First-principles data

PbMgIn₂ (P6₃/mmc) / PW91 (remark: doubtful: it includes the strain energy of another functional's geometry) / ΔHf 0.06 eV atom⁻¹
Ru₃PbO₈ (Cmmm) / SevenNet-0 (machine-learned potential) / ΔHf -0.98 eV atom⁻¹
TiGeO₄ (Cmmm) / GGA-PBE / ΔHf -2.32 eV atom⁻¹
Ni₂CdSi (P6₃/mmc) / SevenNet-l3i5 (machine-learned potential) / ΔHf -0.29 eV atom⁻¹
Al₃Hf₂C₄ (P6₃/mmc) / MACE-MPA-0 (machine-learned potential) / ΔHf -0.56 eV atom⁻¹
NbMoW2S4Se4 (P-6m2) / GGA-PBE (remark: doubtful: it includes the strain energy of another functional's geometry) / ΔHf -0.74 eV atom⁻¹
Ag₂K₃Rb₃O₂ (Pmmm) / MACE-MPA-0 (machine-learned potential) / ΔHf -0.60 eV atom⁻¹
cesium tribromocuprate(II) (CsCuBr₃) (P6₃/mmc) / WC (remark: doubtful: it includes the strain energy of another functional's geometry) / ΔHf -1.03 eV atom⁻¹
Ru3Co2Ni (P4/mmm) / SevenNet-l3i5 (machine-learned potential) / ΔHf 0.17 eV atom⁻¹
indium(II) sulfide (InS) (P6₃mc) / GGA-PBEsol / ΔHf -0.30 eV atom⁻¹ [experimental value: InS (Pnnm): formation enthalpy -138.1 kJ/mol (298.15 K)]
GeTaCSn (Pmm2) / AM05 / ΔHf 0.60 eV atom⁻¹
Sc₇YN₈ (P2/m) / revPBE / ΔHf -1.95 eV atom⁻¹
Y6InGaN8 (C2/m) / PET-MAD-S 1.6 (machine-learned potential) / ΔHf -1.49 eV atom⁻¹
VTiGe₂ (Pmm2) / r²SCAN (remark: doubtful: it includes the strain energy of another functional's geometry) / ΔHf -0.29 eV atom⁻¹
Al₂Cd₄AgIr (R3m) / SevenNet-l3i5 (machine-learned potential) / ΔHf -0.09 eV atom⁻¹
Si₃Sb₄ (P6₃/m) / PBEsol+D3 (remark: doubtful: it includes the strain energy of another functional's geometry) / ΔHf 0.44 eV atom⁻¹
TaZrHfN₃ (P2₁/m) / revTPSS (remark: doubtful: it includes the strain energy of another functional's geometry) / ΔHf -1.57 eV atom⁻¹
HfZnO₃ (R3c) / GGA-PBEsol / ΔHf -2.73 eV atom⁻¹
Mo3Fe3SnGe (Pm) / GGA-PBE / ΔHf 0.11 eV atom⁻¹
Ni₂PdRu₂Si₁₀ (R3m) / vdW-DF-C09 / ΔHf -0.31 eV atom⁻¹
NiPtCoRu (P4mm) / SevenNet-0 (machine-learned potential) / ΔHf 0.03 eV atom⁻¹
Zn6SeS2Te3 (P31m) / SevenNet-0 (machine-learned potential) / ΔHf -0.58 eV atom⁻¹
ScGeSbTe₄ (Cmme) / GGA-PBE / ΔHf -0.38 eV atom⁻¹
Rb2SnPbI6 (P4/mmm) / GGA-PBE (remark: doubtful: it includes the strain energy of another functional's geometry) / ΔHf -1.04 eV atom⁻¹
Mn3CdZn2 (Cmmm) / GGA-PBEsol / ΔHf 0.23 eV atom⁻¹
L10 CuNi / r²SCAN / ΔHf 0.08 eV atom⁻¹
SnPtS2Se2 (P2/m) / optB88-vdW / ΔHf -0.45 eV atom⁻¹
MgTiO3 (C2/c) / MACE-MPA-0 (machine-learned potential) / ΔHf -3.03 eV atom⁻¹ [experimental value: MgTiO3 (R-3): formation enthalpy -1570 kJ/mol, or -3.26 eV/atom (298 K, Kubaschewski's thermochemical tables)]
Ga₃InS₄ (P3m1) / PET-MAD-S 1.6+D3(BJ) (machine-learned potential) / ΔHf -0.80 eV atom⁻¹
CuLiIBr (P3m1) / GGA-PBEsol / ΔHf -0.94 eV atom⁻¹
bismuth monophosphide (BiP) (F-43m) / PBE+D3(BJ) / ΔHf 0.44 eV atom⁻¹
Ge₂SbS₂I₃ (Cmcm) / GGA-PBEsol (remark: doubtful: it includes the strain energy of another functional's geometry) / ΔHf -0.39 eV atom⁻¹